First-principles data

| Crystal | Symmetry | System | Theory | Remark | Result | expt. |
|---|---|---|---|---|---|---|
| ZnMg3S4 | Cmmm | neutral vacant zinc site, 32-site supercell | mBJ | - | largest spin moment on one atom 0.223 μB | - |
| ferric niobate (FeNbO4) | Cmmm | +2% (001) epitaxial strain, {001} in tetragonal indexing | GGA-PBE | not the ground state | largest spin moment on one atom 3.911 μB | - |
| FeLa3O6 | R3 | - | r²SCAN | - | largest spin moment on one atom 3.920 μB | - |
| K2NaGaAs2 | C2/c | Pb substituting for Ga, 1 in 4 | mBJ | - | largest spin moment on one atom 0.101 μB | - |
| CrSiTe3 | R-3 | - | rVV10 | - | largest spin moment on one atom 3.005 μB | ordered moment 2.8 μB (rhombohedral van der Waals layered, single crystal, for Cr, 2 K, isothermal magnetization) |
| Mn2V2O7 | C2/m | - | HSE | - | largest spin moment on one atom 3.860 μB | Mn2V2O7 (alpha, triclinic, P-1): ordered moment 5.19 μB (single crystal, for Mn, 4 K, single-crystal neutron diffraction refinement) |
| delafossite silver chromium dioxide (10-10) | R-3m | slab thickness = 5.2 Å | GGA-PBE | not the ground state | largest spin moment on one atom 3.227 μB | - |
| Mn3CdSe4 | P3m1 | at a (0001) biaxial strain of +2.4% | LDA | - | largest spin moment on one atom 4.250 μB | - |
| AlGa5N6 | Cm | neutral vacant gallium site (site 4 of 5), 24-site supercell | GGA-PBE | - | largest spin moment on one atom 0.517 μB | - |
| CoCd3Se3S | Amm2 | - | GGA-PBE | - | largest spin moment on one atom 2.342 μB; energy of mixing from Cd3CoS4 and Cd3CoSe4 in the Amm2 structure 17.94 meV/atom | - |
| RuLaSr2O6 | R-3 | hafnium substitutional on lanthanum, 1 in every 4 substituted | GGA-PBE | not the ground state | largest spin moment on one atom 1.939 μB | - |
| Li16Nb2N8O | R-3 | neutral Li vacancy (next to 6 Li and 4 N), 27-atom cell | GGA-PBE | - | largest spin moment on one atom 0.164 μB | - |